## rock-salt ZrN in Fm-3m
GGA-PBEsol results
theoretical density: 7.410 g/cm^3
average distance from each atom to its closest neighbor: 2.276 Å
cell parameter a: 4.552 Å
mean bond length between the Zr site and its 6 nearest neighbours: 2.276 Å
experiment: density 7.09 g/cm³ (fcc), a = 4.575 Å

## BiNPbZr in P3m1
GGA-PBE results
theoretical density: 8.596 g/cm^3
average distance from each atom to its closest neighbor: 2.510 Å
cell parameter a: 3.537 Å
c lattice constant: 9.298 Å
mean first-shell distance ⟨R⟩ for the Bi site: 3.074 Å

## Sn3GePb2 in Imm2
GGA-PBE results
theoretical density: 6.337 g/cm^3
average distance from each atom to its closest neighbor: 2.852 Å
cell parameter a: 4.674 Å
unit cell dimension b: 4.705 Å
c lattice constant: 20.10 Å
mean bond length between the Pb site and its 4 nearest neighbours: 2.912 Å

## CoFe in Cmmm
GGA-PBE results
theoretical density: 8.366 g/cm^3
average distance from each atom to its closest neighbor: 2.447 Å
cell parameter a: 2.825 Å
unit cell dimension b: 4.035 Å
c lattice constant: 3.997 Å
shortest interatomic distance involving Co: 2.447 Å
experiment: CoFe (phase not stated): density 8.3 g/cm³ (Permendur, nominal 50% Co)

## Fe4LiNaO6 in P-3m1
GGA-PBE results
theoretical density: 4.763 g/cm^3
average distance from each atom to its closest neighbor: 2.110 Å
cell parameter a: 3.036 Å
c lattice constant: 15.25 Å
mean bond length between the Fe site and its 6 nearest neighbours: 2.114 Å

## CSi5 in P3m1
r2SCAN meta-GGA results
theoretical density: 2.519 g/cm^3
average distance from each atom to its closest neighbor: 2.129 Å
cell parameter a: 3.597 Å
c lattice constant: 8.967 Å
mean bond length between the C site and its 4 nearest neighbours: 2.092 Å

## Rb2PtC2 in P-3m1
GGA-PBE results
theoretical density: 4.768 g/cm^3
average distance from each atom to its closest neighbor: 2.188 Å
cell parameter a: 5.467 Å
c lattice constant: 5.247 Å
mean bond length between the Rb site and its 9 nearest neighbours: 3.439 Å
experiment: a = 5.369, c = 5.224 Å (diffraction)

## lutetium chromite in R-3c
GGA-PBE results
theoretical density: 8.494 g/cm^3
average distance from each atom to its closest neighbor: 2.006 Å
cell parameter a: 5.425 Å
c lattice constant: 12.65 Å
mean bond length between the Lu site and its 3 nearest neighbours: 2.151 Å

## Mg3Pt3SnZn in Pmm2
DFT-LDA results
theoretical density: 10.81 g/cm^3
average distance from each atom to its closest neighbor: 2.717 Å
cell parameter a: 4.271 Å
unit cell dimension b: 5.867 Å
c lattice constant: 5.162 Å
mean bond length between the Mg site and its 12 nearest neighbours: 2.841 Å

## iron monosilicide in P6/mmm
GGA-PBE results
theoretical density: 5.349 g/cm^3
average distance from each atom to its closest neighbor: 2.389 Å
cell parameter a: 4.833 Å
c lattice constant: 3.864 Å
shortest interatomic distance involving Fe: 2.383 Å
experiment: FeSi (P213): density 6.1 g/cm³ (300 K)

## cubic cesium tin bromide in Pm-3m
GGA-PBE results
theoretical density: 3.952 g/cm^3
average distance from each atom to its closest neighbor: 3.200 Å
cell parameter a: 5.910 Å
mean bond length between the Sn site and its 6 nearest neighbours: 2.955 Å
experiment: a = 5.803 Å (cubic perovskite, 300 K, powder XRD)

## O6Sn2TiZr in Amm2
GGA-PBE results
theoretical density: 5.390 g/cm^3
average distance from each atom to its closest neighbor: 2.000 Å
cell parameter a: 3.934 Å
unit cell dimension b: 7.883 Å
c lattice constant: 9.387 Å
mean bond length between the Sn site and its 8 nearest neighbours: 2.669 Å